[GGA-PBE] B2 MnNi in Pm-3m (remark: not the ground state): mean atomic volume = 12.2 Å^3/atom [measured: volume 13.23 Å³/atom (diffraction)]
[r²SCAN] cubic BaZrO3 in Pm-3m, +2.25% uniaxial strain along [001]: mean atomic volume = 15.1 Å^3/atom [measured: unstrained BaZrO3 (Pm-3m): volume 14.73 Å³/atom (diffraction)]
[PET-MAD-S 1.6 (machine-learned potential)] Hf2N in P42/mnm, +0.75% biaxial strain in the (001) plane: mean atomic volume = 15.4 Å^3/atom
[DFT-LDA] ordered Zr0.5Ti0.5S2 in P-4m2: mean atomic volume = 18.5 Å^3/atom
[MACE-MPA-0 (machine-learned potential)] Hf5CrN6 in P4/mmm: mean atomic volume = 11.3 Å^3/atom
[vdW-DF] cubic RbZnF3: mean atomic volume = 15.3 Å^3/atom [measured: RbZnF3 (P63/mmc): volume 14.50 Å³/atom (diffraction)]
[MACE-MPA-0 (machine-learned potential)] Pb2SnZrO6 in P4/mmm: mean atomic volume = 14.4 Å^3/atom
[DFT-LDA] Ba2PdO3 in Immm, (001) biaxial strain, ε = +3%: mean atomic volume = 17.4 Å^3/atom [measured: unstrained Ba2PdO3 (Immm): volume 17.39 Å³/atom (diffraction)]
[GFN1-xTB (tight binding)] InAl2P3 in Pmm2, under uniaxial strain of +2% in the [010] direction: mean atomic volume = 23.2 Å^3/atom
[PET-OMat-S (machine-learned potential)] Ca3Fe2O6 in I4/mmm: mean atomic volume = 13.0 Å^3/atom
[GFN1-xTB (tight binding)] WMoS2Se2 in Pm, (001) biaxial strain, ε = +1% (remark: doubtful: it relaxed to a cell whose proportions differ from the given one's by over 8%): mean atomic volume = 18.6 Å^3/atom
[GGA-PBE] LaMn4P4 in I4/m: mean atomic volume = 14.2 Å^3/atom